DFT results

Ag4La3SbO4S4 (I4mm) | SevenNet-0 (machine-learned potential) | atomic volume: 18.7 Å³/atom
Co11Si5 (Pm-3m) | PBEsol | atomic volume: 10.4 Å³/atom
tetragonal In₄BP₅ (I4̄m2) | MACE-MPA-0 (machine-learned potential) | atomic volume: 23.3 Å³/atom
GaAl6NAs6 (Cm) | r2SCAN | atomic volume: 20.5 Å³/atom
cubic PbHfO3 (Pm-3m) | PBEsol | atomic volume: 13.9 Å³/atom; vs experiment: PbHfO3 (Pbam): volume = 13.97 Å³/atom (diffraction)
VSb3N5 (Cm) | MACE-MPA-0 (machine-learned potential) | atomic volume: 16.2 Å³/atom
rhombohedral HfSiC₂ (R3m) | SevenNet-0 (machine-learned potential) | atomic volume: 13.0 Å³/atom
chalcopyrite CGSe, -1.6% biaxial strain in the (110) plane | HSE06 | atomic volume: 21.7 Å³/atom; vs experiment: unstrained CuGaSe2 (I-42d): volume = 21.76 Å³/atom (293 K, diffraction)
Nb2SbO7F (Cmmm), +1.5% biaxial strain in the (001) plane | HSE06 | atomic volume: 12.2 Å³/atom
cubic disilver selenide (Pn3̄m) | PBEsol | atomic volume: 29.2 Å³/atom; vs experiment: Ag2Se (P212121): volume = 19.80 Å³/atom (diffraction)
monoclinic C₂H₆Hg₂O₆Te₂ (C2/c), at 6 GPa | rVV10 | atomic volume: 10.6 Å³/atom
cubic LiLuNiSn (F4̄3m) | r2SCAN | atomic volume: 16.6 Å³/atom
trigonal La₂GeBr₂ (P3̄m1) | r²SCAN+D3(BJ) | atomic volume: 33.3 Å³/atom
monoclinic VNiSi₃ (P2/m) | r2SCAN (remark: doubtful) | atomic volume: 14.2 Å³/atom
monoclinic lanthanum zirconium oxide (C2/m), -3% biaxial strain in the (001) plane | r2SCAN | atomic volume: 17.8 Å³/atom; vs experiment: unstrained La2Zr2O7 (Fd-3m): volume = 14.26 Å³/atom (diffraction)
orthorhombic strontium zirconium selenide (Pnma), +0.5% uniaxial strain along [001] | MACE-MPA-0 (machine-learned potential) | atomic volume: 26.6 Å³/atom